Within DFT (r2SCAN), CaZn2 in P6/mmm (-2% biaxial strain in the (0001) plane) is found to have a strain normal to the (0001) plane of 3.436 %.
Within DFT (PBE), hexagonal Nb4AlC3 in P63/mmc (-0.75% biaxial strain in the (11-20) plane) is found to have a volume of 12.9 Å³/atom.
In5N2Sb3 in I-4m2 (-0.8% biaxial strain in the (001) plane) was studied in DFT (PBE), where its lattice constant a equals 4.107 Å, its lattice constant c equals 31.74 Å, its density equals 6.001 g/cm³, its mean distance to the nearest neighbour equals 2.501 Å, its shortest distance from N to its first shell of neighbours equals 2.297 Å and its longest distance from N to its first shell of neighbours equals 2.311 Å.
Within PBE+D4, monoclinic Mg5AgAuZn5 in Pm (-1.5% biaxial strain in the (010) plane, other dimensions held) (remark: doubtful: the average over energy may be far from the value at the Fermi level itself, and can even change the other way) is found to have a density of states within about 0.4 eV of the Fermi level of 0.319 states/eV per atom.
orthorhombic PbTaO3Se in Amm2 was studied in DFT (PBEsol), where its volume equals 19.9 Å³/atom.
Within rSCAN, Fe3Pt2Ni7 in Pmmm (remark: doubtful: it includes the strain energy of another functional's geometry) is found to have an energy of formation of -0.18 eV/atom.
D022-TiGa3 in I4/mmm was studied in DFT (PBE), where its density of states within about 0.2 eV of the Fermi level equals 0.379 states/eV per atom.
Within DFT (PBEsol), bcc Ta is found to have a density of states within about 0.2 eV of the Fermi level of 1.306 states/eV per atom, a mean Fermi velocity of 6.118 10⁵ m/s and a melting point of 3073 K. Measurements on it find a melting point of 3015 °C (bcc).
tetragonal BaCaTi2O6 in I-42m was studied in PBE0, where its calculated band gap equals 4.24 eV.
Within PET-MAD-S 1.6 (machine-learned potential), cubic LiInIr4O8 in F-43m is found to have a volume of 12.0 Å³/atom.
Within DFT (PBE), orthorhombic Fe3TlSn in Pnma is found to have a largest spin moment on one atom of 2.410 μB.
orthorhombic WMo in Cmmm was studied in SCAN, where its density of states within about 0.2 eV of the Fermi level equals 0.476 states/eV per atom and its mean Fermi velocity equals 8.225 10⁵ m/s.
Within DFT (PBE), Sn4Ge3Si3 in Imm2 (-1.5% uniaxial strain along [001]) is found to have a longest distance from Si to its first shell of neighbours of 2.619 Å and a mean transverse strain of 0.455 %.
Within DFT (PBEsol), cubic NaAg2 in Fd-3m (at 2.5 GPa) (remark: doubtful) is found to have a lattice constant a of 7.748 Å, a mean distance to the nearest neighbour of 2.897 Å and a mean distance from the Ag site to its 6 nearest neighbours of 2.739 Å. In the lab, NaAg2 (Fd-3m) at ambient pressure shows a = 7.943 Å (powder X-ray diffraction).
Within DFT (PBE), hexagonal Ca2Hg2CTe in P-6 is found to have a density of 6.992 g/cm³, a mean distance to the nearest neighbour of 2.822 Å, a lattice constant a of 7.760 Å, a lattice constant c of 8.484 Å and a mean distance from the Te site to its 9 nearest neighbours of 3.243 Å.
half-Heusler NbFeSb was studied in DFT (r2SCAN), where its volume equals 17.4 Å³/atom.
hexagonal La3Ag3Si2Ge in P-6 (-0.5% biaxial strain in the (0001) plane) was studied in DFT (r2SCAN) (remark: doubtful), where its density of states within about 0.2 eV of the Fermi level equals 0.121 states/eV per atom.
Within DFT (PBEsol), rhombohedral InVO3 in R3c (-3.6% uniaxial strain along [0001]) is found to have a mean transverse strain of 1.024 %.
hexagonal VMoN2 in P-6m2 (on the lattice of NbMoN2) was studied in RPBE, where its density of states within about 0.2 eV of the Fermi level equals 0.726 states/eV per atom.
monoclinic Co4SiGe3 in Pm was studied in DFT (r2SCAN), where its energy of formation equals -0.15 eV/atom.
trigonal W4SeTe7 in P3m1 was studied in rev-vdW-DF2, where its lattice constant a equals 3.505 Å, its lattice constant c equals 27.98 Å, its density equals 9.524 g/cm³ and its mean distance to the nearest neighbour equals 2.707 Å.
hexagonal Co6TiSiGe5 in P6mm was studied in SevenNet-l3i5 (machine-learned potential), where its lowest optical phonon at the zone centre (negative if imaginary) equals -53.89 cm⁻¹.
Within DFT (PBE), monoclinic LuAlO3 in C2/m (at 6 GPa) is found to have a mean electron mass of 0.85 m_e.
Within DFT (r2SCAN), a 2D slab of BiSbCl6 is found to have an ionization energy of 7.33 eV.
Within B3LYP, tetragonal HfGeO4 in P-4m2 is found to have a calculated band gap of 2.63 eV.
orthorhombic Ge2SSe in Pmn21 (+3% biaxial strain in the (010) plane) was studied in rev-vdW-DF2, where its mean electron mass equals 0.27 m_e.
orthorhombic Cd3HgS4 in Cmmm was studied in BLYP (remark: doubtful: it includes the strain energy of another functional's geometry), where its energy of formation equals -0.40 eV/atom.
Within DFT (PBEsol), tetragonal YH2F in P4/mmm (at 3 GPa) is found to have a volume of 18.2 Å³/atom.
rhombohedral CuCo in R-3m (on the lattice of RhCo) was studied in vdW-DF-cx, where its net moment equals 0.82 μB/atom.
Within DFT (r2SCAN), cubic Cu3Si in Fm-3m (remark: doubtful: it includes the strain energy of another functional's geometry) is found to have an energy of formation of 0.00 eV/atom. Experiment gives Cu3Si (phase not stated) a formation enthalpy of -13.6 kJ/mol.
Within DFT (PBEsol), ZrRuSi in P-62m (-3% biaxial strain in the (0001) plane) is found to have a calculated band gap of 0.00 eV. When unstrained ZrRuSi (Fe2P type, P-62m) is measured, the band gap is 0 eV (a metal, no gap).
Within DFT (PBE), trigonal Al4ZrC4 in P-3m1 (+1% uniaxial strain along [1-100]) is found to have a volume of 12.0 Å³/atom.